Calculated properties

orthorhombic ordered Si0.5Sn0.5 in Pnnm, orthorhombic by HSE06 -> calculated band gap 0.75 eV
cubic MgZrPdAl in F-43m, cubic by r²SCAN -> calculated band gap 0.00 eV
scheelite lutetium niobate, (001) plane strained biaxially by +0.5% by HSE06 -> calculated band gap 5.33 eV
orthorhombic Mg3CaO4 in Pmmm, orthorhombic by r2SCAN0 -> calculated band gap 7.00 eV
tetragonal AgCu2I4 in P-42m, tetragonal by HSE06 -> calculated band gap 0.00 eV
zircon-type lanthanum vanadate by LAK -> calculated band gap 3.50 eV; vs measured: LaVO4 (monoclinic monazite, P21/c): band gap 3.5 eV (powder)
tetragonal calcium magnesium oxide in P4/nmm, tetragonal by B3PW91 -> calculated band gap 4.64 eV
hexagonal SrHOI in P6_3mc, hexagonal, at 3 GPa by B3LYP+SOC -> calculated band gap 4.92 eV